Simulation summary

Compound  Space group  System  Theory  Remark  Volume per atom [Å^3/atom]  measured
CrCaF6  #148  -  r2SCAN  doubtful  14.3  volume = 14.54 Å³/atom (diffraction)
MgLi3  #225  -  HSE06  -  20.4  -
NiFe2Rh6Ti3  #12  -  PBEsol  -  13.1  -
carbon ditelluride  #60  at p = 0.5 GPa  PET-MAD-S 1.6+D3(BJ) (machine-learned potential)  doubtful: it relaxed to a cell whose proportions differ from the given one's by over 8%  30.1  -